Computed values

N8Si3Ti3 in P-6 | RPBE (remark: doubtful: it includes the strain energy of another functional's geometry) | formation energy from the elements: -0.90 eV per atom
BGeLiO4 in I-4, (001)-plane biaxial strain: -1.2% | r2SCAN+D3(BJ) (remark: doubtful) | hole effective mass (harmonic mean over directions): 3.635 m₀
ordered Ta0.5Nb0.5As in Pm | PET-OMAD-S (machine-learned potential) (remark: without LO-TO splitting) | highest optical phonon frequency at Γ: 289 cm-1
xanthoconite silver orthothioarsenite, uniaxially strained by -3% along [001], zero transverse strain | PBE+D3 (remark: doubtful) | conduction-band effective mass: 0.88 m₀
Hg3Pt3Sn2 in Pm | DFT-PBEsol | near-Fermi-level density of states (DOS, window half-width ≈ 0.2 eV): 0.339 states/eV per atom
Cd2PI in P3m1 | DFT-PBEsol | V/N: 31.0 Å³ per atom
Te8WZr in P422 | DFT-r2SCAN | near-Fermi-level density of states (DOS, window half-width ≈ 0.2 eV): 0.264 states/eV per atom
ZrS2 (zirconium(IV) sulfide) in P21/c, (010)-plane biaxial strain: +1.6% | DFT-PBEsol | V/N: 20.2 Å³ per atom
NbP (niobium monophosphide) in Fm-3m | DFT-r2SCAN | near-Fermi-level density of states (DOS, window half-width ≈ 0.2 eV): 0.669 states/eV per atom
HfTa3 in Cmmm, under uniaxial strain of -3% in the [001] direction | LAK | near-Fermi-level density of states (DOS, window half-width ≈ 0.2 eV): 1.310 states/eV per atom
γ-lithium metaaluminate | MACE-MPA-0 (machine-learned potential) | bulk elastic modulus: 91 GPa
SnSe2 in I-42d | HSE06@PBE | calculated energy gap: 2.08 eV; vs experimental value: SnSe2 (CdI2 type (C6), P-3m1): band gap 1.0 eV (indirect)
Si (elemental silicon) in Cmcm | rev-vdW-DF2 | V/N: 16.1 Å³ per atom; vs experimental value: Si (Fd-3m): volume 20.02 Å³/atom (diffraction)
AgBi2CoY2 in R3m, (0001)-plane biaxial strain: -2% | DFT-PBEsol | strain perpendicular to the (0001) plane: 1.720 %
CsErSe4 in P4/nbm, uniaxially strained by +1.6% along [001], zero transverse strain | DFT-PBEsol (remark: not the ground state) | net magnetization: 0.45 μ_B/atom
3R-tungsten disulphide, (10-10)-plane biaxial strain: +2% | optB88-vdW | energy relative to the unstrained structure: 6.425 meV per atom | mean in-plane stress σ∥ (positive = tensile): 2.674 GPa